formula	space group	system	functional	remark	result	expt.
ordered Si₀.₅Ge₀.₂₅Sn₀.₂₅	Pmm2	+0.75% biaxial strain parallel to (001)	PBEsol	-	maximum distance from Ge to its first-shell neighbors 2.600 angstrom; ε⊥ (normal to the (001) plane) -0.587 %	-
cubic ReO₃	Pm3̄m	-	r²SCAN	-	lowest Γ-point phonon frequency excluding acoustic modes (imaginary reported as negative) 343.2 cm⁻¹	-
TiMoSiC	P6₃mc	-	MACE-MPA-0 (machine-learned potential)	-	formation energy per atom -0.53 eV atom⁻¹	-
ordered CdS₀.₇₅Se₀.₂₅	P4̄3m	-	PBE+D3	-	theoretical direct band gap 0.913 eV	-
zincite (ZnO)	-	-	PET-OMAD-S (machine-learned potential)	without LO-TO splitting	highest optical phonon frequency at Γ 524 cm⁻¹	highest zone-centre phonon = 552 cm⁻¹ (the silent B1 mode, at 10 K, by inelastic neutron scattering, on a single crystal)
Rb	Im-3m	-0.8% biaxial strain in the (001) plane	PBEsol	-	ρ0λ within the basal plane 25.02 10⁻¹⁶ Ω m²; ρ × λ parallel to the c axis 25.08 10⁻¹⁶ Ω m²	-
zinc-blende CdTe	F-43m	-	PBE	-	formation energy per atom -0.46 eV atom⁻¹	formation enthalpy = -22.1 kcal/mol (zincblende)
ordered Ga₀.₅In₀.₅N	R3̄m	-	PBEsol	without LO-TO splitting	highest optical phonon frequency at Γ 562 cm⁻¹	-
1T-LiTiS₂	-	biaxially strained by +1.6% in the (112̄0) plane, cell otherwise fixed	LDA	-	mean density of states in a window of roughly ±0.2 eV centred on EF 0.493 states/eV per atom; mean Fermi velocity ⟨vF⟩ 3.857 10⁵ m/s; E_strained − E_unstrained 4.064 meV per atom; average in-plane stress (σxx + σyy)/2 (tensile > 0) 2.760 GPa	-
C15 MgCu₂	-	-	PET-OMAD-S (machine-learned potential)	without LO-TO splitting	highest optical phonon frequency at Γ 306 cm⁻¹	-
ordered Na₀.₅Li₂.₅Sb	P3m1	-	PET-OMAD-S (machine-learned potential)	-	incompressibility 26 GPa	-
Rh₃Pt	Pm3̄m	-	rev-vdW-DF2	-	theoretical band gap Eg 0.00 eV	-
CuAu-type NbIr	-	-	PBEsol	-	ρ0λ within the basal plane 5.597 10⁻¹⁶ Ω m²; ρ × λ parallel to the c axis 6.063 10⁻¹⁶ Ω m²	-
ordered Ga₀.₅Al₀.₅Sb	P4̄m2	P = 6 GPa	PET-OMAD-S+D3(BJ) (machine-learned potential)	-	lowest Γ-point phonon frequency excluding acoustic modes (imaginary reported as negative) 28.55 cm⁻¹; directionally averaged lattice thermal conductivity κL at 300 K 12.48 W m⁻¹ K⁻¹; 300 K lattice thermal conductivity (LTC) transverse to the c axis 12.47 W m⁻¹ K⁻¹; phonon thermal conductivity along the c-axis at 300 K 12.51 W m⁻¹ K⁻¹; lattice thermal conductivity (κxx + κyy + κzz)/3 at 300 K with one isotope per element 12.62 W m⁻¹ K⁻¹	-
rock-salt NaCl	-	uniaxially strained by -0.8% along [110]	GW (G₀W₀@PBE)	-	theoretical direct band gap 8.061 eV	unstrained NaCl (Fm-3m): band gap = 9.0 eV
beta-Sn	I41/amd	+1.6% biaxial strain in the (001) plane	GFN1-xTB (tight binding)	-	lowest Γ-point phonon frequency excluding acoustic modes (imaginary reported as negative) -54.20 cm⁻¹	-
cubic BaSnO₃	Pm3̄m	P = 5 GPa	r2SCAN+D3(BJ)	-	electron effective mass 0.21 m_0	BaSnO3 (cubic perovskite, Pm-3m): electron mass = 0.19 m_e (doped, film, 300 K, FTIR free carrier absorption with Hall carrier concentration)
Hf₂VB₆	R3̄m	-	PBE	doubtful: it includes the strain energy of another functional's geometry	formation energy per atom -0.88 eV atom⁻¹	-
Pt₂Si	I4/mmm	P = 1.5 GPa	RPBE	-	lowest Γ-point phonon frequency excluding acoustic modes (imaginary reported as negative) 128.2 cm⁻¹	-
GaIn₂P₃	P3m1	-	PET-MAD-S 1.6 (machine-learned potential)	-	directionally averaged lattice thermal conductivity κL at 300 K 36.70 W m⁻¹ K⁻¹; 300 K lattice thermal conductivity (LTC) transverse to the c axis 37.98 W m⁻¹ K⁻¹; phonon thermal conductivity along the c-axis at 300 K 34.14 W m⁻¹ K⁻¹; lattice thermal conductivity (κxx + κyy + κzz)/3 at 300 K with one isotope per element 37.22 W m⁻¹ K⁻¹	-
Na4Br3F	Pm-3m	-	PET-OMAD-S (machine-learned potential)	-	isotropic shear modulus μ (Hill approximation) 14.20 GPa; VRH Young's modulus 35.87 GPa; ω_max(Γ) of the simulation cell 196.6 cm⁻¹; VRH Poisson's ratio 0.263; polycrystalline longitudinal sound velocity 3.787 km s⁻¹; speed of sound (shear waves, polycrystal) 2.147 km s⁻¹	-
TaAg₃	Pm3̄m	-	LDA	-	mean density of states in a window of roughly ±0.2 eV centred on EF 1.827 states/eV per atom; mean Fermi velocity ⟨vF⟩ 2.157 10⁵ m/s	-
WC-type MoP	-	-	LDA (VWN)	-	ρ0λ within the basal plane 12.31 10⁻¹⁶ Ω m²; ρ × λ parallel to the c axis 8.844 10⁻¹⁶ Ω m²	-
CsCl-type CdAg	-	-	PBEsol	doubtful	mean Fermi velocity ⟨vF⟩ 14.60 10⁵ m/s	-